Computed values

Q: What does SG4 give for Pt<sub>6</sub>CuSb (space group No. 225)?
A: The mean density of states in a window of roughly ±0.2 eV centred on E<sub>F</sub> is 0.725 states/eV per atom, the isotropic shear modulus μ (Hill approximation) is 67.91 GPa, the Young's modulus (Voigt–Reuss–Hill average) is 186.6 GPa, the C11 is 312.2 GPa, the C12 is 212.7 GPa and the C44 is 83.63 GPa.

Task: estimate the optB88-vdW result for Sc<sub>2</sub>Co<sub>3</sub>Ga (space group No. 166) (+0.5% [1-100] uniaxial strain).
Answer: mean density of states in a window of roughly ±0.2 eV centred on E<sub>F</sub> 1.159 states/eV per atom

Task: estimate the GGA-PBEsol result for Sc<sub>2</sub>HfSe<sub>4</sub> (space group No. 65).
Answer: mean density of states in a window of roughly ±0.2 eV centred on E<sub>F</sub> 0.465 states/eV per atom, isotropic shear modulus μ (Hill approximation) 45.76 GPa, Young's modulus (Voigt–Reuss–Hill average) 112.4 GPa, ν (Hill average) 0.229, aggregate compressional wave velocity V<sub>P</sub> 4.496 km s⁻¹ and polycrystalline transverse sound velocity 2.667 km s⁻¹

Task: estimate the GGA-PBEsol result for MgSn (space group No. 187).
Answer: mean density of states in a window of roughly ±0.2 eV centred on E<sub>F</sub> 0.455 states/eV per atom, polarization-averaged intraband plasma energy 9.578 eV, unscreened plasma energy in the basal plane 9.877 eV, unscreened plasma frequency along c 8.951 eV, ⟨ρλ⟩ (orientational average) 7.441 10⁻¹⁶ Ω m² and ab-plane ρ × λ 7.176 10⁻¹⁶ Ω m²

Q: What does r2SCAN+rVV10 give for Sr<sub>3</sub>Fe<sub>2</sub>O<sub>5</sub> (space group No. 71)?
A: The mean density of states in a window of roughly ±0.2 eV centred on E<sub>F</sub> is 0.212 states/eV per atom, the spin polarisation of the electronic states near the Fermi level is -52.03 % and the maximum spin magnetic moment on a single atom is 3.330 μB.
Experiment gives it an ordered moment of 2.76 μB (for Fe, 1.4 K, neutron powder diffraction).

Task: estimate the r2SCAN+SOC result for IrCo<sub>7</sub> (space group No. 225).
Answer: mean density of states in a window of roughly ±0.2 eV centred on E<sub>F</sub> 0.731 states/eV per atom, maximum spin magnetic moment on a single atom 1.958 μB and maximum absolute m<sub>orb</sub> over all atomic sites 0.104 μB

Task: estimate the r²SCAN result for Zr<sub>2</sub>InN (space group No. 160).
Answer: mean density of states in a window of roughly ±0.2 eV centred on E<sub>F</sub> 0.424 states/eV per atom and average v<sub>F</sub> 4.198 10⁵ m/s

Q: What does r2SCAN+rVV10 give for Hf<sub>4</sub>NiAl (space group No. 97)?
A: The mean density of states in a window of roughly ±0.2 eV centred on E<sub>F</sub> is 1.049 states/eV per atom.

Q: What does DFT-LDA give for W<sub>4</sub>Cr (space group No. 87)?
A: The mean density of states in a window of roughly ±0.2 eV centred on E<sub>F</sub> is 0.569 states/eV per atom.

Q: What does MN15-L give for Nb2CuCS2 (space group P3m1) (at 2.5 GPa)?
A: The mean density of states in a window of roughly ±0.2 eV centred on E<sub>F</sub> is 0.245 states/eV per atom.

Task: estimate the DFT-LDA result for Mg<sub>4</sub>LaZn<sub>3</sub> (space group No. 123).
Answer: mean density of states in a window of roughly ±0.2 eV centred on E<sub>F</sub> 0.679 states/eV per atom

Task: estimate the SOGGA result for Pt3Cu (space group Cmmm).
Answer: mean density of states in a window of roughly ±0.2 eV centred on E<sub>F</sub> 0.827 states/eV per atom, polarization-averaged intraband plasma energy 7.495 eV and ⟨ρλ⟩ (orientational average) 5.907 10⁻¹⁶ Ω m²